Simulation summary

compound; space group; system; experiment; functional; calculated bandgap [eV]
CdNi2O4; Fd-3m; -; -; WC; 0.00
CdSnAs₂; R3̄m; (112̄0) surface plane, 8.0 Å slab; bulk CdSnAs2 (chalcopyrite, I-42d): band gap 0.26 eV; optB88-vdW; 0.00
hcp Pb; P6₃/mmc; -; Pb (phase not stated): band gap 0 eV (a metal, no gap); SCAN; 0.00
Pt₃NiSi₄; Cm; -; -; LDA; 0.00
AlB₅N₆; P6̄2m; -; -; HSE06@PBE; 5.19
SnPtS₄; Imma; -; -; PBEsol; 0.65
2H-GaAs; -; -; GaAs (phase not stated): band gap 1.42 eV (298 K, direct, intrinsic); HSE06@PBE; 1.21
TaPt3S8; -; sheet; -; WC; 0.00
NiCuAl; I4mm; (100) surface, 4.4 Å film; -; PBE; 0.00
CrB-type SrSi; -; (001) surface plane, 12.2 Å slab; -; PBEsol; 0.00
MgSnSSe; Cm; -; -; PBE0@PBE; 1.56
ordered Mg₀.₅Zn₀.₅O; P4/mmm; (110) surface plane, 4.2 Å slab; Mg0.5Zn0.5O (alloy, P63mc): band gap 4.5 eV (film); HSE03; 2.54
Ta₄WTiC₆; C2/m; (010) surface plane, 14.1 Å slab; -; r2SCAN+rVV10; 0.00
ordered GaTe₀.₅Se₀.₅; P3m1; -; GaTe0.5Se0.5 (alloy, monoclinic, C2/m): band gap 1.8 eV (nanostructure, photoluminescence); PBE+D3(BJ); 0.31
tetragonal MgF₂; -; (001) surface plane, 4.6 Å slab; bulk MgF2 (P42/mnm): band gap 12.2 eV; HSE06+D3(BJ); 7.59
Sc₂Sb₂SeTe₅; Cm; -; -; PBE+D3(BJ); 0.00